Computed values

We ran HSEsol on Ag2MoI4O14 (C2/c) and found that its a-axis length is 12.348 angstrom, its b-axis lattice constant is 5.645 angstrom, its cell length c is 17.369 angstrom and its lattice parameter β is 99.30 degrees.
Experimentally, GdPd3 (Pm-3m) has a = 4.085 Å (304 K, X-ray diffraction). When GdPd3 (Pm-3m) is calculated with DFT (PBEsol), the a-axis length is 4.074 angstrom.
Experiment gives Cu2Sb (P4/nmm) a = 3.99, c = 6.09 Å (Cu2Sb type). When cuprostibite (dicopper antimonide) is calculated with SCAN, the a-axis length is 3.969 angstrom and the cell length c is 6.045 angstrom.
In the lab, YbAl2 (Fd-3m) shows a = 7.884 Å (powder XRD). We ran DFT (r2SCAN) on YbAl2 (Fd-3m) and found that its a-axis length is 7.816 angstrom.
As measured, LuFeO3 (Pnma) has a = 5.215, b = 5.554, c = 7.564 Å (orthorhombic perovskite, Pbnm setting, powder XRD, on the paper's own axes). When o-LuFeO3 is calculated with r2SCANh, the a-axis length is 5.539 angstrom, the b-axis lattice constant is 7.553 angstrom and the cell length c is 5.189 angstrom.
Experiment gives GdNi (Cmcm) a = 3.764, b = 10.329, c = 4.242 Å (diffraction, on the paper's own axes). When GdNi (Cmcm) is calculated with DFT (PBE), the a-axis length is 3.764 angstrom, the b-axis lattice constant is 10.371 angstrom and the cell length c is 4.227 angstrom.
We ran DFT (PBE) on Cs3Nb2AsSe11 (Cc) and found that its a-axis length is 15.569 angstrom, its b-axis lattice constant is 14.488 angstrom, its cell length c is 10.431 angstrom and its lattice parameter β is 96.19 degrees.
Measurements on LaMg (Pm-3m) find a = 3.97 Å (diffraction). We ran hybrid DFT (HSE06) on B2 LaMg (Pm-3m) and found that its a-axis length is 3.980 angstrom.
Experiment gives BaTiO3 (P4mm) a = 3.994 Å (tetragonal perovskite, 300 K, powder XRD). When tetragonal perovskite barium titanate is calculated with optB86b-vdW, the a-axis length is 3.977 angstrom and the cell length c is 4.073 angstrom.
Experiment gives NdPO4 (P21/c) b = 6.956 Å (powder X-ray diffraction, on the paper's own axes). When neodymium phosphate (NdPO4) (P2_1/c) is calculated with optB88-vdW, the a-axis length is 6.444 angstrom, the b-axis lattice constant is 6.999 angstrom, the cell length c is 8.179 angstrom and the lattice parameter β is 126.32 degrees.
Measurements on Ni3Al (Pm-3m) find a = 3.57 Å (property table). When γ′-trinickel aluminide (Pm-3m) is calculated with DFT (PBE), the a-axis length is 3.567 angstrom.
When K3Cu3Th2S7 (Cmcm) is calculated with vdW-DF2, the a-axis length is 4.179 angstrom, the b-axis lattice constant is 14.374 angstrom and the cell length c is 25.411 angstrom.
When Mn2SiO4 (Pnma) is measured, a = 10.596, b = 6.257, c = 4.902 Å (diffraction, on the paper's own axes). When manganese orthosilicate (Mn2SiO4) (Pnma) is calculated with vdW-DF2, the a-axis length is 10.787 angstrom, the b-axis lattice constant is 6.373 angstrom and the cell length c is 5.002 angstrom.
In experiments on LaAu2Ge2 (I4/mmm), a = 4.422, c = 10.45 Å (ThCr2Si2-type tetragonal, 300 K, powder XRD). When LaAu2Ge2 (I4/mmm) is calculated with DFT (r2SCAN), the a-axis length is 4.469 angstrom and the cell length c is 10.490 angstrom.
Experimentally, Sc3In (P63/mmc) has a = 6.421 Å (Ni3Sn type). When hexagonal Sc3In (P6_3/mmc) is calculated with revPBE+D3, the a-axis length is 6.291 angstrom and the cell length c is 5.122 angstrom.
As measured, Sn4As3 (R-3m) has a = 4.09, c = 36.06 Å (laitakarite type). We ran HSEsol on Sn4As3 (R-3m) and found that its a-axis length is 4.046 angstrom and its cell length c is 36.599 angstrom.